Computed values

Crystal	Symmetry	System	Method	Remark	Result	experimental value
monoclinic Br₃ClLi₂Zn	No. 8	-	r²SCAN	doubtful	hole mass (harmonic mean over directions) 1.743 m_e	-
monoclinic BaS₄Sn₂Sr	No. 10	-	HSE06	-	computed smallest direct gap 1.821 eV	-
tetragonal BrI₂Li₂Na	No. 139	at 1 GPa	DD-r²SCANH	-	computed band gap 6.56 eV	-
tetragonal LaSiTi	No. 129	-	LAK	-	volume 23.7 Å³/atom	-
orthorhombic CuMg₃Zn₂	No. 65	with the lattice vectors of Mg₃Au₂Cu	PBEsol	-	lowest optical phonon at the zone centre (negative if imaginary) 19.74 cm⁻¹	-
trigonal Ir₃Y₂Zr	No. 164	-	r²SCAN+SOC	-	energy of formation -0.84 eV/atom	-
monoclinic AgO₄TaTl₂	No. 8	with the lattice vectors of KTl₂TaO₄	PBEsol	without LO-TO splitting	top optical phonon 798 cm-1	-
zincblende gallium(III) nitride	No. 216	-	r²SCAN	-	longitudinal speed of sound in a polycrystal 7.579 km/s; transverse speed of sound in a polycrystal 4.336 km/s; elastic Debye temperature 636.5 K	GaN (P63mc): transverse speed of sound 4.444 km/s (single crystal, average of measured single-crystal elastic constants); GaN (wurtzite, P63mc): longitudinal speed of sound 8 km/s, Debye temperature 600 K